First-principles data

SOGGA run on MgSnSe2 in R-3m, No. 166, external pressure of 2 GPa finished: volume = 22.5 Å³/atom
DFT (PBEsol) run on ordered ZrTe0.25Se0.75 in I4mm, No. 107 finished: volume = 21.1 Å³/atom
PET-OMat-S (machine-learned potential) run on CrP2 (chromium diphosphide) in P6_3/mmc, No. 194 finished: volume = 14.5 Å³/atom
DFT (PBEsol) run on SrCa2F6 in P-31m, No. 162, biaxially strained by -0.8% in the (0001) plane finished: volume = 16.6 Å³/atom
hybrid DFT (HSE06) run on ZrCuGaSn in P-1, No. 2 finished: volume = 17.9 Å³/atom
r2SCAN+SOC run on Cs2HfF6 (cesium hexafluorohafnate) in P-3m1, No. 164 finished: volume = 19.5 Å³/atom; vs experiment: volume 19.65 Å³/atom (diffraction)
MACE-MPA-0 (machine-learned potential) run on LuTiGa in P4/nmm, No. 129 (remark: doubtful: it relaxed to a cell whose proportions differ from the given one's by over 8%) finished: volume = 20.7 Å³/atom
DFT (LDA) run on HfSnS3Te in P3m1, No. 156 finished: volume = 23.3 Å³/atom